## YIn<sub>24</sub>Al<sub>7</sub>N<sub>32</sub> (space group P1, No. 1)
r²SCANh results
formation energy: -0.43 eV per atom

## Bi<sub>8</sub>Rh<sub>8</sub>O<sub>27</sub> (space group P-4m2, No. 115)
r²SCAN results
formation energy: -1.13 eV per atom

## MnPt6Sb (space group Fm-3m)
r²SCAN results
density: 17.71 g/cm³
energy above competing phases: 50 meV/atom
cohesive energy: 5.33 eV/atom
states at Fermi level: 0.66 per eV per atom

## Sr<sub>2</sub>PdO<sub>3</sub>(0 0 1) (space group Immm, No. 71)
r²SCAN+rVV10 results
ionization energy: 3.01 eV

## Rb<sub>4</sub>SrCl<sub>6</sub> (space group R-3c, No. 167)
r²SCAN+rVV10 results
bulk modulus: 17 GPa

## K<sub>3</sub>AuSi<sub>4</sub> (space group Pmmn, No. 59)
r²SCAN results
magnetic moment: 0.00 μB per atom

## TlBiF<sub>4</sub> (space group P2<sub>1</sub>/m, No. 11)
r²SCAN+rVV10 results
magnetic moment: 0.00 μB per atom

## BeCdSi<sub>2</sub>P<sub>4</sub>(1 0 0) (space group I-4, No. 82)
r²SCAN results
semilocal electron affinity: 3.97 eV
semilocal ionisation energy: 5.59 eV

## Bi<sub>11</sub>SnF<sub>36</sub>(1 1 0) (space group C2, No. 5)
r²SCAN results
surface energy: 0.33 J/m²

## MgSb4Se7 (space group P-3m1)
r²SCAN+rVV10 results
formation energy: -0.46 eV per atom

## Sc<sub>2</sub>Mg<sub>2</sub>N (space group P-3m1, No. 164)
r²SCAN results
volume: 18.7 Å³ per atom

## CaAsI (space group P21/m)
r²SCAN results
magnetic moment: 0.00 μB per atom

## Co<sub>4</sub>Ga<sub>3</sub>Sn (space group R-3m, No. 166)
r²SCAN results
volume: 12.6 Å³ per atom

## LiMoS<sub>2</sub> (space group P-1, No. 2)
r²SCAN+rVV10 results
density: 4.55 g/cm³
energy above competing phases: 3 meV/atom
cohesive energy: 4.60 eV/atom

## Zr<sub>2</sub>TiC<sub>2</sub> (space group C2/m, No. 12)
r²SCAN results
bulk modulus: 174 GPa

## Y<sub>4</sub>Ga<sub>2</sub>O(1 1 2) (space group I4/mmm, No. 139)
r²SCAN+rVV10 results
work function: 3.87 eV

## ReGe<sub>2</sub>(1 0 2) (space group Pnma, No. 62)
r²SCAN results
surface energy: 1.20 J/m²

## AgBiP<sub>2</sub>Se<sub>6</sub> (space group R-3, No. 148)
an optimally tuned hybrid (PBE-based) results
tuned share of exact exchange at short range: 28.3 %
spread of the Wannier function that it's tuned on: 2.49 Å²

## Y<sub>4</sub>TiN<sub>5</sub> (space group I4/mmm, No. 139)
r²SCAN results
density: 5.76 g/cm³
energy above competing phases: 120 meV/atom
cohesive energy: 6.35 eV/atom
states at Fermi level: 0.17 per eV per atom

## diiron silicide (Fe<sub>2</sub>Si) (space group P-3m1, No. 164)
r²SCAN results
mean energy of a set of vacancies: 1.08 eV

## NiSeO4 (space group Cmcm)
r²SCAN+U+rVV10 results
shear modulus: 51 GPa
Young's modulus: 129 GPa

## Ca3Al2O6 (space group R-3m)
HSE06 results
formation energy: -3.02 eV per atom
expt.: Ca3Al2O6 (Pa-3): formation enthalpy -3590 kJ/mol (298 K, thermochemical tables)

## TaVMo2B4 (space group Amm2)
r²SCAN results
formation energy: -0.71 eV per atom

## Ag2BeSnS4 (space group I-42m)
r²SCAN+rVV10 results
volume: 20.8 Å³ per atom

## MoIr<sub>2</sub> (space group Pnma, No. 62), neutral Ir-site vacancy
r²SCAN results
change of the net moment by a vacancy: 0.00 μB

## SrCd2P2 (space group P-3m1)
a fit to the RPA's screening (on r²SCAN's bands) results
inverse range of the screening: 1.24 Å⁻¹

## manganese(II) metasilicate (MnSiO<sub>3</sub>) (space group P2<sub>1</sub>/c, No. 14)
r²SCAN+U results
volume: 11.5 Å³ per atom
expt.: volume 11.39 Å³/atom (diffraction)

## Sc<sub>4</sub>GeTe<sub>3</sub> (space group Cmmm, No. 65)
r²SCAN results
density: 5.39 g/cm³
energy above competing phases: 15 meV/atom
cohesive energy: 4.62 eV/atom
states at Fermi level: 0.49 per eV per atom

## γ-indium sesquiselenide(10-10)
r²SCAN+rVV10 results
remark: a learned potential puts a cut that couldn't be used 0.12 J/m² lower
semilocal electron affinity: 4.55 eV
semilocal ionisation energy: 6.05 eV
expt.: In2Se3 (α): electron affinity 3.6 eV (nanostructure, 57 nm thick nanosheet)

## Zn<sub>2</sub>Si<sub>2</sub>AsP<sub>3</sub>(0 0 1) (space group C2, No. 5)
r²SCAN+rVV10 results
surface energy: 1.15 J/m²

## ZrPd<sub>7</sub>As<sub>2</sub> (space group I4/mmm, No. 139)
r²SCAN results
bulk modulus: 160 GPa

## SrAu<sub>11</sub>In (space group C2/m, No. 12)
r²SCAN results
remark: −1.18 eV on another face
adsorption energy of COOH by r2SCAN: -1.45 eV